{"compound": "CeTbSe3", "space_group": "R3c", "method": "r²SCAN", "E_form [eV atom⁻¹]": -2.18}
{"compound": "antimony(III) oxide (Sb₂O₃)", "space_group": "Pccn", "method": "HSE06", "theoretical bandgap [eV]": 2.91, "observed": "optical gap = 3.3 eV (orthorhombic)"}
{"compound": "Cu2ZnSiTeS3", "space_group": "Cm", "method": "HSE06", "theoretical bandgap [eV]": 1.86}
{"compound": "R-niobium(V) oxide", "method": "HSE06", "theoretical lowest direct bandgap [eV]": 4.54, "theoretical density [g cm⁻³]": 4.53, "energy relative to competing phases [meV atom⁻¹]": -74, "observed": "Nb2O5 (orthorhombic T-phase, Pbam): band gap = 3.42 eV (powder, UV-vis spectroscopy); Nb2O5 (phase not stated): density = 4.47 g/cm³"}